We ran r2SCAN+U on FeI₃Tl in Pnma, no. 62 and found that its net spin moment is 0.00 μB/atom. We ran GGA-PBE on CrGa₂ in P6/mmm, no. 191 and found that its net spin moment is 0.00 μB/atom. We ran r²SCAN on AlLiO₂ in P6₃mc, no. 186 and found that its net spin moment is 0.00 μB/atom. When LaOS in I4/mmm, no. 139 is calculated with GGA-PBE, the net spin moment is 0.00 μB/atom. When As₄Be₃K₂Si in C222, no. 21 is calculated with GGA-PBE, the net spin moment is 0.00 μB/atom. We ran r²SCAN on Rb3P in P63/m and found that its net spin moment is 0.00 μB/atom. We ran HSE on AuCs₂FS in Cmcm, no. 63 and found that its net spin moment is 0.00 μB/atom. We ran r2SCAN0 on BeF₄Mg in I4₁/a, no. 88 and found that its net spin moment is 0.00 μB/atom. When (NH4)2(Br3)Br in P-42m is calculated with r2SCAN+rVV10, the net spin moment is 0.00 μB/atom. When KLiSnTe2 in Pnma is calculated with r2SCAN+rVV10, the net spin moment is 0.00 μB/atom. When F₃Mn in Pm3̄m, no. 221 is calculated with r2SCAN+U, the net spin moment is 1.00 μB/atom. We ran r²SCAN on CoLi₃O₃ in P1, no. 1 and found that its net spin moment is 0.00 μB/atom. When Hf₂Ni₄Ta in I4/mmm, no. 139 is calculated with r²SCAN, the net spin moment is 0.00 μB/atom. We ran r²SCAN on GdCoNi3B in P6/mmm and found that its net spin moment is 0.00 μB/atom. When BaCaCu in P21/m is calculated with r²SCAN, the net spin moment is 0.00 μB/atom. We ran GGA-PBE on BaSc(BO3)(CO3) in R3c and found that its net spin moment is 0.00 μB/atom. When NaLu3O4I2 in Cmcm is calculated with GGA-PBE, the net spin moment is 0.00 μB/atom. We ran r²SCAN on AgO₃Ta in Im3̄, no. 204 and found that its net spin moment is 0.00 μB/atom. When Sc5FeGe2 in Cmcm is calculated with GGA-PBEsol, the net spin moment is 0.00 μB/atom. When Co₂GeMn₂Si in Pmc2₁, no. 26 is calculated with r²SCAN, the net spin moment is 1.33 μB/atom. We ran GGA-PBE on FeTiS2 in P21/m and found that its net spin moment is 0.00 μB/atom. When FeGaMn₃S₆ in P6₃, no. 173 is calculated with r²SCAN, the net spin moment is 0.00 μB/atom. When Sr2EuGa6 in P6/mmm is calculated with r²SCAN, the net spin moment is 0.78 μB/atom. We ran r2SCAN+U on FeLiO₄Ti in P2₁2₁2₁, no. 19 (remark: the magnetic order is undecided) and found that its net spin moment is 0.00 μB/atom. In experiments on FeLiO4Ti (spinel, Fd-3m), the saturation moment per atom is 0.02 μB (quenched from 1000 °C). When alpha-FeNaO₂ in R3̄m, no. 166 is calculated with r²SCAN, the net spin moment is 0.00 μB/atom. Experimentally, it has a saturation moment per atom of 1.25 μB (in a saturating field, pulsed-field magnetization to 25 T). We ran r²SCAN on CuPa₂Tc in Fm3̄m, no. 225 and found that its net spin moment is 0.00 μB/atom. When B₃MnTc₂ in Pnma, no. 62 is calculated with r²SCAN, the net spin moment is 0.00 μB/atom. When CoO(OH) in P63mc is calculated with r2SCAN+rVV10, the net spin moment is 0.00 μB/atom. We ran r²SCAN on Al₂AsO₆Tl in P312, no. 149 and found that its net spin moment is 0.00 μB/atom. We ran HSE on HgCdF4 in I41/amd and found that its net spin moment is 0.00 μB/atom. We ran r²SCAN on Ca2PbO4 in Pbam and found that its net spin moment is 0.00 μB/atom. We ran r²SCAN on Fe₂PdPt in P4/mmm, no. 123 and found that its net spin moment is 1.78 μB/atom.